Simulation summary

According to PET-OMat-S (machine-learned potential), a neutral In vacancy (site 5 of 7) in In7GaN8 (space group P3m1) (48-atom cell, from the pure elements) has an E_form of 5.9 eV.

At the LDA level, β-cristobalite SiO2 (space group I-42d) shows a volume of 14 Å^3/atom. In experiments on SiO2 (P3121), the volume is 12.56 Å³/atom (diffraction).

According to PBE, the (110) surface of FeCoB (space group Fmmm) (7.1 Å film) has an electronic DOS in a window of about ±0.2 eV centered on the Fermi energy of 0.733 states/eV per atom, an electron spin polarization in an energy window around EF of -35.57 % and a maximum spin magnetic moment on a single atom of 2.902 Bohr magnetons.

According to LAK, the Cd_In defect in trigonal InAl2P2As (space group P3m1) (25% Cd) (remark: doubtful: the moment doesn't fit the electron count, so bands are partly filled on this k-mesh) has a total spin magnetic moment of the cell of 0.556 Bohr magnetons and a maximum spin magnetic moment on a single atom of 0.093 Bohr magnetons.

According to PET-OMAD-S (machine-learned potential), monoclinic TiWAl2Sn2 (space group Cc) has an elastic Debye temperature θD of 305.4 K.

At the r2SCAN level, a (11-20)-oriented surface of hexagonal WMo2C3 (space group P-6m2) (4.3 Å film) shows an electronic DOS in a window of about ±0.2 eV centered on the Fermi energy of 0.619 states/eV per atom.

At the PBEsol level, Hg substituting for Mg in Mg2Al5 (space group I4/mmm) (1 in 10) shows an electronic DOS in a window of about ±0.4 eV centered on the Fermi energy of 0.377 states/eV per atom.

At the PBE level, the Mo_Nb defect (site 1 of 4) in monoclinic TaNb2N3 (space group Cm) (1 in 12) shows a substitution energy E_sub of 1.7 eV.